Computed values

When ZnHfN2 (space group P3m1) is calculated with PBEsol on HSE06 bands with spin–orbit coupling, the one-third of the trace of the electron mobility tensor at 300 K is 27.01 cm²/(V s), the in-plane (basal) electron mobility at 300 K is 33.30 cm²/(V s), the μ_e,∥c (300 K) is 14.45 cm²/(V s), the directionally averaged hole mobility at 300 K is 126.2 cm²/(V s), the basal-plane hole mobility at 300 K is 158.7 cm²/(V s) and the hole mobility along the c axis at 300 K is 61.24 cm²/(V s).

We ran PBEsol on HSE06 bands with spin–orbit coupling on SrAl2C2 (space group P-3m1) and found that its one-third of the trace of the electron mobility tensor at 300 K is 180.5 cm²/(V s), its in-plane (basal) electron mobility at 300 K is 222.7 cm²/(V s), its μ_e,∥c (300 K) is 96.14 cm²/(V s), its directionally averaged hole mobility at 300 K is 58.19 cm²/(V s), its basal-plane hole mobility at 300 K is 70.08 cm²/(V s) and its hole mobility along the c axis at 300 K is 34.39 cm²/(V s).

When CsKMg2As2 (space group P4mm) is calculated with PBEsol on HSE06 bands with spin–orbit coupling, the one-third of the trace of the electron mobility tensor at 300 K is 313.1 cm²/(V s), the in-plane (basal) electron mobility at 300 K is 344.2 cm²/(V s), the μ_e,∥c (300 K) is 251.1 cm²/(V s), the directionally averaged hole mobility at 300 K is 27.89 cm²/(V s), the basal-plane hole mobility at 300 K is 37.90 cm²/(V s) and the hole mobility along the c axis at 300 K is 7.872 cm²/(V s).

When BaSn2Te3 (space group P-3m1) is calculated with PBEsol on HSE06 bands with spin–orbit coupling, the one-third of the trace of the electron mobility tensor at 300 K is 170.0 cm²/(V s), the in-plane (basal) electron mobility at 300 K is 223.4 cm²/(V s), the μ_e,∥c (300 K) is 63.24 cm²/(V s), the directionally averaged hole mobility at 300 K is 135.6 cm²/(V s), the basal-plane hole mobility at 300 K is 170.8 cm²/(V s) and the hole mobility along the c axis at 300 K is 65.17 cm²/(V s).

When tin monosulfide (space group Cmc21) is calculated with PBEsol on HSE06 bands with spin–orbit coupling, the one-third of the trace of the electron mobility tensor at 300 K is 163.8 cm²/(V s) and the directionally averaged hole mobility at 300 K is 230.7 cm²/(V s). In experiments on SnS (Pnma), the electron mobility is 8.3 cm²/(V s) (polycrystal, n-type, grain-boundary scattering present) and the hole mobility is 90 cm²/(V s) (295 K).

We ran PBEsol on HSE06 bands with spin–orbit coupling on tin monoxide (space group P213) and found that its one-third of the trace of the electron mobility tensor at 300 K is 23.33 cm²/(V s).

We ran PBEsol on HSE06 bands with spin–orbit coupling on GeSi5 (space group I-4m2) and found that its one-third of the trace of the electron mobility tensor at 300 K is 1359 cm²/(V s), its in-plane (basal) electron mobility at 300 K is 1485 cm²/(V s), its average electron mobility perpendicular to the stress at 300 K is 1485 cm²/(V s), its directionally averaged hole mobility at 300 K is 937.5 cm²/(V s), its basal-plane hole mobility at 300 K is 943.3 cm²/(V s) and its hole mobility along the c axis at 300 K is 926.1 cm²/(V s).

We ran PBEsol on HSE06 bands with spin–orbit coupling on ordered Mg0.5Cd0.5S (space group P3m1) and found that its one-third of the trace of the electron mobility tensor at 300 K is 261.4 cm²/(V s), its in-plane (basal) electron mobility at 300 K is 272.1 cm²/(V s), its μ_e,∥c (300 K) is 239.8 cm²/(V s), its directionally averaged hole mobility at 300 K is 17.05 cm²/(V s), its basal-plane hole mobility at 300 K is 22.12 cm²/(V s) and its hole mobility along the c axis at 300 K is 6.907 cm²/(V s).

We ran PBEsol on HSE06 bands with spin–orbit coupling on WSTe (space group R3m) (under 4.5 GPa) and found that its one-third of the trace of the electron mobility tensor at 300 K is 551.1 cm²/(V s), its in-plane (basal) electron mobility at 300 K is 566.6 cm²/(V s), its μ_e,∥c (300 K) is 519.9 cm²/(V s), its directionally averaged hole mobility at 300 K is 243.9 cm²/(V s), its basal-plane hole mobility at 300 K is 304.6 cm²/(V s) and its hole mobility along the c axis at 300 K is 122.7 cm²/(V s).

When Al2BP2As (space group I-4m2) ((001) biaxial strain, ε = -1.6%) is calculated with PBEsol on HSE06 bands with spin–orbit coupling, the one-third of the trace of the electron mobility tensor at 300 K is 455.0 cm²/(V s), the mean electron mobility in the plane of strain at 300 K is 633.6 cm²/(V s), the 300 K electron mobility, perpendicular to the plane of strain is 97.78 cm²/(V s), the directionally averaged hole mobility at 300 K is 422.8 cm²/(V s), the average hole mobility in the strained plane at 300 K is 442.9 cm²/(V s) and the out-of-plane hole mobility at 300 K (normal to the strain plane) is 382.7 cm²/(V s).

When Ge2Si (space group P3m1) is calculated with PBEsol on HSE06 bands with spin–orbit coupling (remark: doubtful), the one-third of the trace of the electron mobility tensor at 300 K is 918.0 cm²/(V s), the in-plane (basal) electron mobility at 300 K is 932.7 cm²/(V s), the μ_e,∥c (300 K) is 888.6 cm²/(V s), the mean electron mobility in the plane of strain at 300 K is 932.7 cm²/(V s), the 300 K electron mobility, perpendicular to the plane of strain is 888.6 cm²/(V s) and the directionally averaged hole mobility at 300 K is 1905 cm²/(V s).

We ran PBEsol on HSE06 bands with spin–orbit coupling on ordered MgS0.5Se0.5 (space group R-3m) and found that its one-third of the trace of the electron mobility tensor at 300 K is 139.4 cm²/(V s), its in-plane (basal) electron mobility at 300 K is 140.2 cm²/(V s), its μ_e,∥c (300 K) is 138.0 cm²/(V s), its mean electron mobility in the plane of strain at 300 K is 140.2 cm²/(V s), its 300 K electron mobility, perpendicular to the plane of strain is 138.0 cm²/(V s) and its directionally averaged hole mobility at 300 K is 35.07 cm²/(V s).

When In2GaP3 (space group I-4m2) (at 4 GPa) is calculated with PBEsol on HSE06 bands with spin–orbit coupling, the one-third of the trace of the electron mobility tensor at 300 K is 2473 cm²/(V s), the in-plane (basal) electron mobility at 300 K is 2610 cm²/(V s), the μ_e,∥c (300 K) is 2197 cm²/(V s), the directionally averaged hole mobility at 300 K is 307.3 cm²/(V s), the basal-plane hole mobility at 300 K is 321.0 cm²/(V s) and the hole mobility along the c axis at 300 K is 279.8 cm²/(V s).

We ran PBEsol on HSE06 bands with spin–orbit coupling on CsKCa2As2 (space group P4mm) and found that its one-third of the trace of the electron mobility tensor at 300 K is 105.1 cm²/(V s), its in-plane (basal) electron mobility at 300 K is 108.2 cm²/(V s) and its μ_e,∥c (300 K) is 99.03 cm²/(V s).

When Zn3S2Te (space group P3m1) ((0001) biaxial strain, ε = -1.5%) is calculated with PBEsol on HSE06 bands with spin–orbit coupling, the one-third of the trace of the electron mobility tensor at 300 K is 451.0 cm²/(V s), the mean electron mobility in the plane of strain at 300 K is 426.5 cm²/(V s), the 300 K electron mobility, perpendicular to the plane of strain is 499.9 cm²/(V s), the directionally averaged hole mobility at 300 K is 115.4 cm²/(V s), the average hole mobility in the strained plane at 300 K is 172.2 cm²/(V s) and the out-of-plane hole mobility at 300 K (normal to the strain plane) is 1.778 cm²/(V s).

We ran PBEsol on HSE06 bands with spin–orbit coupling on wurtzite ZnTe (space group P63mc) (+3% uniaxial strain along [0001]) and found that its one-third of the trace of the electron mobility tensor at 300 K is 1106 cm²/(V s), its electron mobility along the stress direction at 300 K is 1284 cm²/(V s), its average electron mobility perpendicular to the stress at 300 K is 1017 cm²/(V s), its directionally averaged hole mobility at 300 K is 198.0 cm²/(V s), its hole mobility along the stress direction at 300 K is 85.29 cm²/(V s) and its mean hole mobility transverse to the applied stress at 300 K is 254.3 cm²/(V s). In the lab, ZnTe (F-43m) shows a hole mobility of 0.01 m²/(V s) (300 K, p-type). In the lab, unstrained ZnTe (sphalerite, F-43m) shows an electron mobility of 340 cm²/(V s) (298 K).